At the HSE06 level, K4HClBr2 [P2/m, No. 10] shows a lattice constant a of 7.823 Å, a lattice constant b of 4.518 Å, a lattice constant c of 7.850 Å, a density of 2.237 g/cm³, a mean distance to the nearest neighbour of 3.134 Å and a mean distance from K to its 6 nearest neighbours of 3.201 Å. At the PBEsol level, intermetallic La3Ir2PtSn3 [P-62m, No. 189] shows a volume of 23 Å³/atom. According to PBEsol, the (10-10) surface plane of niobium chromium silicide (NbCrSi) [P-62m, No. 189] (11.4 Å film) has a net moment of 0.2 μB/atom. At the r2SCAN level, BaSb2Al2O7 [R32, No. 155] shows a lattice constant a of 5.458 Å and a lattice constant c of 24.00 Å. According to MACE-MPA-0 (machine-learned potential), Ti3NiAgAl [I4/mmm] has an energy of formation of -0.2 eV/atom. According to AM05, the GaAl3P2Sb2 (010) surface [Cm, No. 8] (10.3 Å film) (remark: doubtful: it includes the strain energy of another functional's geometry) has a surface energy of 0.6 J/m2. At the optB88-vdW level, S substituting for Te (site 2 of 7) in HfPd3Te7Se [P3m1] (1 in 21) shows a density of states within about 0.4 eV of the Fermi level of 0.439 states/eV per atom. At the PBEsol+DMFT level, a neutral nickel vacancy (Vac_Ni) (site 2 of 5) in vanadium nickel silicide (VNi14Si) [P4/mmm, No. 123] (32-atom cell) shows a largest lasting moment of a d shell in the paramagnet of 0.336 μB and a largest instantaneous moment of a d shell of 1.897 μB. According to rSCAN, the (101) surface plane of gallium telluride (Ga2Te5) [I4/m, No. 87] (15.4 Å film) has an electron affinity of 4.3 eV. At the r2SCAN level, copper aluminum gallium telluride (Cu4Al3GaTe8) [C2, No. 5] shows a hole mass (harmonic mean over directions) of 0.269 m_e and an energy of mixing from CuGaTe2 and CuAlTe2 in the I-42d structure of 0.348 meV/atom. At the SevenNet-l3i5 (machine-learned potential) level, TaW2MoP4 [P-6m2] shows a bulk modulus of 235 GPa. At the r2SCAN level, yttrium scandium nitride (Y2ScN3) [Immm, No. 71] shows a hole mass (harmonic mean over directions) of 0.379 m_e. According to r2SCAN+D3(BJ)-ATM, palladium substituting for rhodium (Pd_Rh) in intermetallic Ir5Rh [Amm2, No. 38] (1 in 6) has a density of states within about 0.4 eV of the Fermi level of 1.220 states/eV per atom. In the lab, Ba5Cr5O14 (P-3m1) shows an ordered moment of 0.9 μB (5-layer polytype, for Cr, 5 K, neutron powder diffraction). According to r2SCAN, Ba5Cr5O14 [P-3m1] (remark: not the ground state) has a largest spin moment on one atom of 2.387 μB. According to r2SCAN, the (11-20) surface plane of titanium vanadium aluminum nitride (Ti3VAl2N2) [P3m1, No. 156] (4.4 Å film) has a mean distance to the nearest neighbour of 2.136 Å, a distance between the film's outermost nuclei of 2.917 Å and a shortest distance between two atoms of 1.914 Å. According to r2SCAN, Ga4NPAs2 [P-4m2, No. 115] has a lattice constant a of 3.779 Å and a lattice constant c of 10.54 Å. At the MS0 level, a neutral oxygen interstitial defect (O_i) in intermetallic TiCuAl5 [R3m, No. 160] (28-atom cell) shows a density of states within about 0.4 eV of the Fermi level of 0.519 states/eV per atom. At the r2SCAN+SOC level, silicon substituting for phosphorus (Si_P) in Al2PBi [I-42d, No. 122] (1 in 8) shows a calculated widest gap near the Fermi level of 0.827 eV and a calculated gap between filled and empty levels of 0.000 eV. According to PBEsol, mercury tin selenide (HgSnSe) [P3m1, No. 156] has an elastic constant C44 of 19.09 GPa, a Poisson's ratio (Hill average) of 0.315, a longitudinal speed of sound in a polycrystal of 2.320 km/s, a transverse speed of sound in a polycrystal of 1.205 km/s and an elastic Debye temperature of 134.8 K. According to r2SCAN+rVV10, tungsten substituting for palladium (W_Pd) in intermetallic TaPd2 [Immm, No. 71] (1 in 18) (remark: doubtful: it includes the strain energy of another functional's geometry) has a substitution energy of 2.4 eV. At the r2SCAN level, strontium substituting for lanthanum (Sr_La) in monoclinic LaTaO4 [P21/c, No. 14] (1 in 4) shows a lattice constant a of 7.633 Å, a lattice constant b of 5.644 Å, a lattice constant c of 7.833 Å, a mean distance from the doped site to its 8 nearest neighbours of 2.613 Å and a change in volume per atom of 0.634 %. According to PET-OMat-S (machine-learned potential), intermetallic MnRuIr4 [P2/m, No. 10] has a shear modulus (Hill average) of 170.1 GPa, a Young's modulus (Hill average) of 407.3 GPa, a highest zone-centre vibration of the computed cell of 244.9 cm⁻¹, an energy of mixing from MnIr5 and MnRu5 in the P2/m structure of -10.53 meV/atom, a Poisson's ratio (Hill average) of 0.197 and a longitudinal speed of sound in a polycrystal of 4.975 km/s. At the r2SCAN level, cadmium substituting for manganese (Cd_Mn) in beta-NiMn (1 in 16) shows a lattice constant a of 2.930 Å, a mean distance from the doped site to its 8 nearest neighbours of 2.611 Å and a change in volume per atom of 1.097 %. According to r2SCAN+D3(BJ)-ATM+SOC, the (110) surface of HfNbTi3C5 [I4mm] (6.6 Å film) has a work function of 3.9 eV. According to HSE06, the (110) surface of Y2ZnIn [P4/mmm] (12.7 Å film) has a work function of 3.7 eV. According to v2-sregTM, a sheet of TiSn2S6 [P-31m] (1 layer) has a calculated band gap of 0.7 eV. According to PBEsol, rubidium lithium zinc sulfide (RbLiZnS2) [I-4m2, No. 119] (remark: doubtful: it relaxed to a cell whose proportions differ from the given one's by over 8%) has a volume of 21 Å³/atom. According to MS0, intermetallic Sc2Pd2Pb [P4/mbm, No. 127] has a calculated band gap of 0.0 eV. At the B3LYP level, a neutral hafnium vacancy (V_Hf) (site 3 of 5) in Hf5ZrN4O6 [Cm, No. 8] (32-atom cell) shows a calculated widest gap near the Fermi level of 2.793 eV, a calculated gap between filled and empty levels of 1.159 eV, a net spin moment of the cell of 4 μB and a largest spin moment on one atom of 1.138 μB. At the HSE06 level, bismuth on the iridium site in hexagonal calcium iridium oxide Ca5Ir3O12 [P-62m] (substituted fraction x = 1/6) shows a substitution energy of -0.7 eV. At the PBEsol level, ZnCo5Al3Si6 [C2/m] (close pair) shows a density of states within about 0.4 eV of the Fermi level of 0.262 states/eV per atom. At the LDA level, Zr2AgSe4 [I41/amd] shows a density of states within about 0.4 eV of the Fermi level of 0.452 states/eV per atom.